PET-MAD-S 1.6 (machine-learned potential) gives monoclinic ordered CdSe₀.₁S₀.₁Te₀.₈ (space group Pm) a bulk elastic modulus of 40 GPa.

DFT-PBEsol gives CaPbS<sub>2</sub> (space group No. 166) a lattice parameter along the a axis of 4.073 Å and a length of lattice vector c of 20.24 Å.

DFT-PBEsol predicts that an In<sub>2</sub>NSb(11-20) slab (space group No. 160) (5.8 Å slab) has a near-Fermi-level density of states (DOS, window half-width ≈ 0.2 eV) of 0.227 states/eV per atom.

MACE-MPA-0+D3(BJ) (machine-learned potential) gives a Cd<sub>3</sub>SSe<sub>2</sub>(1 1 0) slab (space group No. 36) (8.5 Å slab) a surface energy γ of 0.43 J/m^2.

CHGNet 0.3.0 (machine-learned potential) predicts that the (11-20) surface of PbSnTe2 (space group R-3m) (9.0 Å film) has a surface energy γ of 0.12 J/m^2.

vdW-DF-C09 gives a B31 NiSi(1 0 0) slab (5.2 Å slab) a near-Fermi-level density of states (DOS, window half-width ≈ 0.2 eV) of 0.709 states/eV per atom.

DFT (LDA) predicts that a Li<sub>2</sub>TaSbN<sub>4</sub>(0 1 0) slab (space group No. 12) (4.6 Å slab) has a surface energy γ of 2.36 J/m^2.

DFT-PBE gives CsCoCl<sub>3</sub> (space group No. 194) a largest local spin magnetic moment μ<sub>spin</sub> of 2.479 μB. As measured, it has an ordered moment of 3.11 μB (for Co, extrapolated to 0 K, by neutron diffraction, on a single crystal).

LAK predicts that Ga replacing Sn in Zr<sub>2</sub>CSn MAX phase (12.5% Ga-doped) has a near-Fermi-level density of states (DOS, window half-width ≈ 0.4 eV) of 0.347 states/eV per atom.

DFT-PBEsol predicts that the (11-20) surface of alpha-Ti (space group P63/mmc) (8.8 Å film) (remark: doubtful) has a near-Fermi-level density of states (DOS, window half-width ≈ 0.2 eV) of 1.114 states/eV per atom.

DFT-PBE gives Ba<sub>2</sub>SrSc<sub>2</sub>S<sub>6</sub> (space group No. 107) (remark: doubtful: it includes the strain energy of another functional's geometry) an enthalpy of formation of -2.01 eV/atom.

DFT-PBE predicts that a neutral Zn-site vacancy (next to 2 S and 2 Te) in Cd<sub>2</sub>Zn<sub>2</sub>S<sub>3</sub>Te (space group No. 25) (32-atom cell, μ<sub>i</sub> = μ<sub>i</sub>(pure element)) has an E<sub>f</sub> of 2.27 eV.

HSEsol predicts that the (100) surface of Ag2Se (space group P212121) (4.5 Å film) has a calculated min. direct gap of 2.091 eV. Experiment gives bulk Ag2Se (P212121) a band gap of 0.07 eV (approximate).

PET-OMAD-S (machine-learned potential) gives a neutral Os-site vacancy in pyrite-type OsSe<sub>2</sub> (24-atom host supercell, Os-rich regime) an E<sub>f</sub> of 1.06 eV.

DFT-PBE predicts that rock salt YP (space group No. 225) has a lattice parameter along the a axis of 5.668 Å, a mass density of 4.374 g cm⁻³, an average nearest-neighbor distance of 2.834 Å and an average nearest-neighbor distance around P (CN = 6) of 2.834 Å. In experiments on it, a = 5.661 Å (X-ray diffraction) and the density is 4.32 g/cm³ (X-ray).

DFT-PBEsol gives L12 CuNi<sub>3</sub> a Poisson's ratio ν<sub>H</sub> in the Hill approximation of 0.311, a polycrystalline longitudinal sound velocity of 5.997 km/s, a shear sound speed (polycrystalline) of 3.144 km/s and a Debye temperature from elastic wave velocities of 476.8 K.